Calculated properties

tetragonal HfFe4Al8 (I4/mmm), external pressure of 7.5 GPa; DFT (LDA); volume: 12.7 Å³ per atom
rhombohedral Pb2Sn2MgTe5 (R3m); DFT (PBEsol); volume: 31.0 Å³ per atom
Na2Li2MgZnTe4 (Cm), +1.2% uniaxial strain along [010]; PET-OMAD-S (machine-learned potential); volume: 26.6 Å³ per atom
orthorhombic Ru3CoAgAl4 (Fmm2), (001) in-plane biaxial strain of +2.4%; DFT (PBEsol); volume: 13.9 Å³ per atom
tetragonal Pd6Si (P4/mmm), external pressure of 4 GPa; OFR2; volume: 14.5 Å³ per atom
tetragonal TaPt2Ni (I4/mmm); rev-vdW-DF2; volume: 14.6 Å³ per atom
tetragonal CrCo3 (I4/mmm), (001) in-plane biaxial strain of +0.5%; MEAM (force field); volume: 11.2 Å³ per atom
α-TiCr2, +1.2% strain applied along the [111] axis; DFT (PBEsol); volume: 13.0 Å³ per atom; vs experiment: unstrained TiCr2 (P63/mmc): volume = 14.05 Å³/atom (diffraction)